In2SSe2 (Cm, #8) was studied in PBE+D3(BJ), where its calculated bandgap energy equals 0.59 eV.
ordered Ge0.5Si0.5O2 (C2/m, #12) was studied in PBEsol+D3(BJ), where its calculated bandgap energy equals 3.56 eV.
Within HSE06, the (001) surface of SrSi2 (P4132) (6.6 Å film) is found to have a calculated bandgap energy of 0.00 eV. When bulk SrSi2 (SrSi2 type, P4332) is measured, the band gap is 0.04 eV (thermal gap from carrier density at 180-300 K, Hall carrier density).
Within PBEsol, CoINiSb (P3m1, #156) is found to have a calculated bandgap energy of 0.00 eV.
Within PBEsol, In3Ga5As8 (Cm) is found to have a calculated bandgap energy of 0.00 eV.
Within PBE, the (11-20) facet of wurtzite magnesium selenide (P63mc, #186) (8.4 Å film) is found to have a calculated bandgap energy of 2.83 eV. In experiments on bulk MgSe (zincblende, F-43m), the band gap is 4.0 eV.
A (100) film of B2FeMn (about 7 Å thick (on the ordered crystal's own axes), with Os for the outermost Fe) was studied in r²SCAN, where its calculated bandgap energy equals 0.00 eV.
A sheet of beta-gallium selenide (1 layer) was studied in HSE06, where its calculated bandgap energy equals 2.95 eV. When GaSe (P63/mmc) is measured, the band gap is 2.3 eV (film, 3 layers, 77 K, scanning tunnelling spectroscopy).
scheelite-type PbWO4 (I41/a) was studied in HSE06@PBE, where its calculated bandgap energy equals 4.36 eV. In the lab, it shows a band gap of 4.7 eV (thermoluminescence and photocurrent).
The (110) facet of ordered HgSe0.5Te0.5 (Pmc21, #26) (7.7 Å film) was studied in PBE, where its calculated bandgap energy equals 0.70 eV.
Al3Nb3N8 (P-6) was studied in HSE06@PBE, where its calculated bandgap energy equals 1.98 eV.
Zn2TiSnO6 (R3) was studied in r²SCAN, where its calculated bandgap energy equals 3.13 eV.
Within r²SCAN, Ag2GaInTe4 (I-4, #82) is found to have a calculated bandgap energy of 0.64 eV. Measurements on AgGa0.5In0.5Te2 (alloy, I-42d) find a band gap of 1.14 eV (film, optical absorption).
NbScSi4 (Amm2, #38) was studied in LDA, where its calculated bandgap energy equals 0.00 eV.
Within HSE06@PBE, Mg2N4SiSn (Pc, #7) is found to have a calculated bandgap energy of 3.59 eV.
Within HSE06@PBE, the (0001) facet of corundum-type indium oxide (R-3c, #167) (9.7 Å film) is found to have a calculated bandgap energy of 2.84 eV. In experiments on bulk In2O3 (corundum type, R-3c), the band gap is 3.0 eV (approximate).
Within RPBE, the (010) surface of SnGeO4 (Cmmm) (9.8 Å film) is found to have a calculated bandgap energy of 1.02 eV.
Within PBE+D3(BJ), a sheet of Ga3S2Se is found to have a calculated bandgap energy of 2.16 eV.
Within HSE06, CaSSrTe (R3m, #160) is found to have a calculated bandgap energy of 2.37 eV.
Within HSE06@PBE, CdMgO6Zn4 (P3m1, #156) is found to have a calculated bandgap energy of 1.71 eV.
The (010) facet of Ge2Sc2Se2Te3 (Cm, #8) (5.7 Å film) was studied in PBEsol, where its calculated bandgap energy equals 1.09 eV.
Within LDA, the (11-20) facet of AlO4ScZn (R3m, #160) (8.0 Å film) is found to have a calculated bandgap energy of 3.13 eV.
A sheet of lead selenide (PbSe) was studied in PBE, where its calculated bandgap energy equals 1.24 eV.
Within HSE06@PBE, the (110) facet of cubic aluminum phosphide (7.8 Å film) is found to have a calculated bandgap energy of 2.17 eV. Experiment gives bulk AlP (F-43m) a band gap of 2.45 eV (300 K, indirect).